First-principles data

compound & space group & system & theory & remark & result & experiment \\
\hline
CdIn2SnO6 & R3 & +3% uniaxial strain along [1-100], other dimensions held & PBEsol & - & lowest Γ-point phonon frequency excluding acoustic modes (imaginary reported as negative) 93.90 cm⁻¹ & - \\
zincblende CdSe & - & +3% uniaxial strain along [111] & PBEsol on HSE06 bands with spin–orbit coupling & - & directionally averaged electron mobility at 300 K 752.0 cm2/V·s; electron mobility parallel to the applied stress at 300 K 761.1 cm2/V·s; average electron mobility perpendicular to the stress at 300 K 747.4 cm2/V·s; hole mobility μ$_{h}$ at 300 K (averaged over directions) 61.42 cm2/V·s; μ$_{p}$ (∥ stress, 300 K) 28.91 cm2/V·s; mean hole mobility transverse to the applied stress at 300 K 77.68 cm2/V·s & unstrained CdSe (zincblende, F-43m): hole mobility = 10 cm²/(V s) (intrinsic); unstrained CdSe (β, F-43m): electron mobility = 500 cm²/(V s) (single crystal, 300 K, largest measured, nearly pure) \\
Ga$_{2}$GeTe & I$\bar{4}$2d & +2% biaxial strain in the (001) plane & r²SCAN & without LO-TO splitting & highest phonon wavenumber at q = 0 (without LO–TO splitting) 283 cm⁻¹ & - \\
EuFCl & P4/nmm & - & PBEsol & - & magnetic moment 2.33 Bohr magnetons per atom & - \\
Cs$_{2}$NaInI$_{4}$ & P2/m & +1% biaxial strain in the (001) plane & r²SCAN & - & E$_{strain}$ 0.395 meV per atom; average in-plane stress (tensile positive) 0.131 GPa & - \\
KAg2PSe4 & I-42m & - & HSE06 & - & cell volume per atom 26.6 A^3/atom & - \\
CuCrO$_{2}$ & Cmcm & - & optB86b-vdW+U+SOC & - & largest local magnetic moment (spin contribution) 2.849 μB; maximum absolute local orbital moment 0.034 μB & CuCrO2 (R-3m): ordered moment = 2.8 μB (single crystal, for Cr, 5 K, neutron diffraction) \\
TiZr2Al & I4/mmm & - & rev-vdW-DF2 & - & formation energy from the elements -0.25 eV/atom & - \\
Cs$_{4}$Sn$_{3}$PbSb$_{4}$ & P3m1 & -1.6% biaxial strain in the (10-10) plane & evGW@r²SCAN & - & calculated lowest direct band-gap energy E$_{dir}$ 0.398 eV & - \\
Ta$_{2}$WVC$_{4}$ & Cmmm & - & MACE-MPA-0 (machine-learned potential) & - & Hill-averaged shear modulus G$_{H}$ 176.6 GPa; aggregate Young's modulus Y (VRH) 454.1 GPa; Poisson's ratio ν$_{H}$ in the Hill approximation 0.286; polycrystalline P-wave velocity 6.797 km s⁻¹; transverse acoustic velocity v$_{T}$ in polycrystalline form 3.722 km s⁻¹; elastic-constant Debye temperature T$_{D}$ 564.3 K & - \\
monoclinic ZrO$_{2}$ & P2$_{1}$/c & - & PET-OMAD-S (machine-learned potential) & - & Hill-averaged shear modulus G$_{H}$ 86.29 GPa; aggregate Young's modulus Y (VRH) 221.0 GPa; structural energy difference relative to the P42/nmc form -24.44 meV per atom; Poisson's ratio ν$_{H}$ in the Hill approximation 0.280; polycrystalline P-wave velocity 6.939 km s⁻¹; transverse acoustic velocity v$_{T}$ in polycrystalline form 3.833 km s⁻¹ & shear modulus = 97 GPa (monoclinic, polycrystal, extrapolated to zero porosity), Young's modulus = 240 GPa (monoclinic, ceramic), Poisson's ratio = 0.3 (monoclinic, ceramic); ZrO2 (phase not stated): longitudinal speed of sound = 7020 m/s, or 7.02 km/s (ceramic, sample density 5.70 g/cm3), transverse speed of sound = 3660 m/s (ceramic, sample density 5.70 g/cm3) \\
LuInTe$_{2}$ & R3m & - & PBEsol & without LO-TO splitting & highest phonon wavenumber at q = 0 (without LO–TO splitting) 142 cm⁻¹ & - \\
MgZn2S3 & P3m1 & - & AM05 & - & calculated lowest direct band-gap energy E$_{dir}$ 2.376 eV & - \\
Sr$_{3}$CaS$_{4}$ & P4/mmm & - & PBEsol & without LO-TO splitting & highest phonon wavenumber at q = 0 (without LO–TO splitting) 278 cm⁻¹ & - \\
L10 FePt & P4/mmm & +3% uniaxial strain along [100] & optB88-vdW & without LO-TO splitting & highest phonon wavenumber at q = 0 (without LO–TO splitting) 221 cm⁻¹ & - \\
ZrRuFeSn & F$\bar{4}$3m & - & r²SCAN+rVV10 & - & formation energy from the elements -0.35 eV/atom & - \\
TiV$_{2}$Au & F$\bar{4}$3m & - & RPA@r²SCAN & - & formation energy from the elements -0.01 eV/atom & - \\
2H-Ge & - & +2.4% biaxial strain in the (11-20) plane & PBEsol & - & E$_{strain}$ 12.35 meV per atom; average in-plane stress (tensile positive) 3.473 GPa & - \\
K2NiF4-type Ba$_{2}$ZrO$_{4}$ & - & -4.5% biaxial strain in the (001) plane & rVV10 & - & cell volume per atom 16.4 A^3/atom & unstrained Ba2ZrO4 (I4/mmm): volume = 17.16 Å³/atom (diffraction) \\
Ba2Zn3Sn & Pmm2 & - & rSCAN & - & calculated band gap 0.00 eV & - \\
Cu$_{2}$InAlO$_{4}$ & P2/m & - & PBEsol & without LO-TO splitting & highest phonon wavenumber at q = 0 (without LO–TO splitting) 702 cm⁻¹ & - \\
Zn2TeSe & P-4m2 & - & HSE06 & - & calculated band gap 1.94 eV & ZnSe0.5Te0.5 (alloy, F-43m): band gap = 2.3 eV \\
Mg$_{2}$Ge$_{2}$PBi$_{2}$As & C2 & - & MACE-MPA-0+D3(BJ) (machine-learned potential) & doubtful: it relaxed to a cell whose proportions differ from the given one's by over 8% & elastic-constant Debye temperature T$_{D}$ 126.2 K & - \\
Tl$_{2}$CdF$_{4}$ & I4/mmm & - & HSE06 & - & calculated band gap 4.86 eV & - \\